DFT results

- chalcopyrite AgAlSe2 (I-42d), at 1.5 GPa: MACE-MPA-0 (machine-learned potential) mean atomic volume 24.7 Å³/atom; vs experiment: AgAlSe2 (I-42d) at ambient pressure: volume 23.83 Å³/atom (diffraction)
- ZrTaSi2 (Pmc21): r2SCAN+rVV10 mean atomic volume 16.2 Å³/atom
- MgCdZn2S4 (P-42m): DFT-LDA mean atomic volume 20.9 Å³/atom
- Ba3SrTa2O9 (P-3m1): DFT (PBEsol) mean atomic volume 15.4 Å³/atom; vs experiment: Ba3SrTa2O9 (P63/mmc): volume 16.34 Å³/atom (diffraction)
- Cs3TeH (Pm-3m, cubic): DFT (PBEsol) mean atomic volume 38.8 Å³/atom
- lithium cadmium iodide (Li2CdI4) (C2/m, monoclinic): PET-OMat-S (machine-learned potential) mean atomic volume 35.7 Å³/atom
- Sc-Pt-Zn compound Sc3Pt2Zn (P4/mmm, tetragonal): r2SCAN+SOC mean atomic volume 17.8 Å³/atom
- InGaPSb (Pmm2): HSE06 hybrid DFT mean atomic volume 27.1 Å³/atom
- Ba-Au-Sn compound BaAu2Sn2 (I4/mmm, tetragonal): HSE06 hybrid DFT mean atomic volume 26.6 Å³/atom; vs experiment: BaAu2Sn2 (P4/nmm): volume 25.76 Å³/atom (273 K, diffraction)
- LuSnO2 (C2/m): optPBE-vdW mean atomic volume 17.3 Å³/atom
- LiCa2Mg3Au6 (Cmmm): r2SCAN meta-GGA mean atomic volume 19.5 Å³/atom
- InGeSb (R-3m, rhombohedral): HSE03 mean atomic volume 31.2 Å³/atom
- beryllium cadmium selenide (BeCdSe2) (P-4m2, tetragonal): r2SCAN meta-GGA mean atomic volume 22.5 Å³/atom
- Pt-Al compound PtAl3 (Cmcm, orthorhombic): DFT (PBEsol) mean atomic volume 15.0 Å³/atom
- Ta-Cr compound Ta4Cr3 (I4/mmm, tetragonal): HSE06 hybrid DFT mean atomic volume 15.1 Å³/atom
- magnesium tantalum nitride (MgTaN2) (R-3m, rhombohedral): DFT (PBEsol) mean atomic volume 10.3 Å³/atom
- CaC2 (P42/mnm): DFT-LDA mean atomic volume 16.2 Å³/atom; vs experiment: CaC2 (P-1): volume 16.32 Å³/atom (diffraction)
- Ti-Cu compound Ti5Cu3 (Im-3m, cubic): r2SCAN meta-GGA mean atomic volume 14.8 Å³/atom
- β-SeO2 (Pmc21): PET-OMat-S+D3(BJ) (machine-learned potential) mean atomic volume 14.6 Å³/atom; vs experiment: SeO2 (P42/mbc): volume 14.65 Å³/atom (173 K, diffraction)
- ordered AlP0.75As0.25 (R3m, rhombohedral), biaxially strained by -1% in the (0001) plane: DFT (PBEsol) mean atomic volume 20.8 Å³/atom
- potassium silver bismuth arsenide (K2Ag4BiAs) (Pmm2, orthorhombic): PET-MAD-S 1.6 (machine-learned potential) mean atomic volume 27.8 Å³/atom
- tetragonal lead titanium oxide (P4mm, tetragonal), biaxially strained by +2% in the (100) plane: DFT (PBEsol) mean atomic volume 13.0 Å³/atom; vs experiment: unstrained PbTiO3 (P4mm): volume 12.62 Å³/atom (298 K, diffraction)
- CaZn2Al2 (Fmmm): DFT (PBEsol) mean atomic volume 18.7 Å³/atom
- tin lead selenide (Sn4PbSe5) (I4/m, tetragonal): DFT (PBEsol) mean atomic volume 26.7 Å³/atom
- calcium iridium gallium nitride (Ca2IrGaN) (P4/mmm, tetragonal): HISS mean atomic volume 19.0 Å³/atom
- La2TeSeH2 (P-6m2, hexagonal): r2SCAN+rVV10 mean atomic volume 21.2 Å³/atom
- InIBr2 (Cm, monoclinic): r2SCAN+D3(BJ) mean atomic volume 34.8 Å³/atom
- yttrium scandium tin nitride (Y2Sc2Sn2N) (I4/mmm, tetragonal): r2SCAN+SOC mean atomic volume 22.3 Å³/atom
- K2SeSO5 (P1, triclinic): MACE-MPA-0 (machine-learned potential) mean atomic volume 21.1 Å³/atom
- Ti-Hf-Ni compound TiHfNi (Fmmm, orthorhombic): r2SCAN meta-GGA mean atomic volume 16.2 Å³/atom
- magnesium zinc oxide (MgZn2O3) (I-4m2, tetragonal), at 4 GPa: r2SCAN meta-GGA mean atomic volume 11.5 Å³/atom
- La-Ti-Pd-Rh compound La2Ti4PdRh3 (Amm2, orthorhombic): PET-MAD-S 1.6 (machine-learned potential) mean atomic volume 20.2 Å³/atom